First-principles data

1. monoclinic B2Li3O6Sc (P2_1/c, No. 14): r2SCAN electronic permittivity 2.94, lowest optical vibration at Γ 96 cm⁻¹, highest vibration at Γ, with the longitudinal shift 1398 cm⁻¹, mean frequency of the polar vibrations 250 cm⁻¹
2. Hg3I (P-62m): r2SCAN+rVV10 volume 33.1 Å³/atom
3. K3TlF4 (Pm-3m): HSE06 density 4.07 g/cm³
4. orthorhombic CuNi2Si6Tb (Cmcm, No. 63): r2SCAN (remark: 4f moments left out) net moment 0.00 μB/atom
5. tetragonal AcAsO4 (I4_1/a, No. 88), gap: HSE06: the Bethe-Salpeter equation (on r2SCAN's bands) binding energy of the lowest singlet exciton by the Bethe-Salpeter equation 0.618 eV, height of the lowest singlet exciton above the lowest triplet 389.5 meV
6. Bi2CdHfO6 (R3): HSE06 net moment 0.00 μB/atom
7. orthorhombic BaCl4Pb (Pmc2_1, No. 26): r2SCAN energy of formation -2.16 eV/atom
8. orthorhombic AuLi7N2 (Cmmm, No. 65): r2SCAN+rVV10, averaged at 300 K mean hole mass 0.27 mₑ
9. hexagonal NeP2 (P6_3/mmc, No. 194): r2SCAN+D4 holes' least distance to the next band, among the states near their edge 0.00 eV, hole mass in the lightest direction 1.59 mₑ, hole mass in the heaviest direction 4.34 mₑ, holes' distance to the next band at their edge 0.09 eV, mean electron mass within the layers 0.24 mₑ
10. tetragonal Br5Cs3I2Sn2 (I4/mmm, No. 139): HSE06 calculated band gap 1.31 eV
11. triclinic InAsO4·H2O (P-1, No. 2): r2SCAN+rVV10 volume 10.7 Å³/atom
12. tetragonal BaNb7O9 (P4/mmm, No. 123): r2SCAN volume 12.9 Å³/atom; vs measured: volume 12.86 Å³/atom (diffraction)
13. tetragonal Ba2Ga5In3 (P-4m2, No. 115): r2SCAN net moment 0.00 μB/atom
14. LuYAg2 (Fm-3m): r2SCAN logarithmic mean energy of the phonons that couple in r2SCAN 8.9 meV, product of λ and the phonons' mean square energy 40 meV²
15. HfAu2 (I4/mmm): r2SCAN, for the best-conducting or the mean polarisation energy of the lowest plasmon for the best-conducting or the mean polarisation 11.03 eV
16. hexagonal NbPbSe2 (P6_3/mmc, No. 194): r2SCAN density 7.70 g/cm³, energy above competing phases -13 meV/atom, cohesive energy 4.41 eV/atom, states at Fermi level 0.45 per eV per atom